DFT results

* TaPd6Cu5 (Cmmm), (010) surface, 5.9 Å film: PBEsol surface formation energy 1.8 J/m²
* RhPtNiAl3 (P4mm): PBEsol electronic density of states near the Fermi level (within about 0.4 eV) 0.393 states/eV per atom, isotropic shear modulus μ (Hill approximation) 67.39 GPa, Hill-averaged Young's modulus 181.3 GPa, elastic stiffness c11 250.1 GPa, elastic stiffness c12 156.0 GPa, elastic stiffness c13 179.0 GPa
* WMo3S2Se6 (Pm, No. 6), Cr substituting for Mo (Cr_Mo) (site 2 of 3), 1 in 6: rVV10 substitution energy E_sub 0.7 eV
* Ba2P7Br (P21/m, No. 11), As substituting for P (As_P) (site 5 of 5), 1 in 28: HSE06 substitution energy E_sub 0.2 eV
* MgTeMoO6 (P21212, No. 18): DD-r²SCANH theoretical band gap E_g 4.9 eV
* NiBiSe (P213): LDA electronic density of states near the Fermi level (within about 0.4 eV) 0.511 states/eV per atom
* SiGe7 (Amm2, No. 38): r2SCAN crystallographic density D_x 4.691 g cm⁻³, average nearest-neighbor distance ⟨d_NN⟩ 2.428 angstrom, a 3.986 angstrom, length of lattice vector b 9.786 angstrom, unit-cell parameter c 9.737 angstrom, average bond length from Si to its 4 closest atoms 2.419 angstrom
* MnAl (P4/mmm, No. 123): PBEsol a 2.729 angstrom, unit-cell parameter c 3.423 angstrom, crystallographic density D_x 5.336 g cm⁻³, average nearest-neighbor distance ⟨d_NN⟩ 2.579 angstrom, shortest interatomic distance 2.579 angstrom [measured: a = 2.773, c = 3.608 Å (powder, synchrotron X-ray diffraction); MnAl (τ (L1_0), P4/mmm): density = 5.2 g/cm³]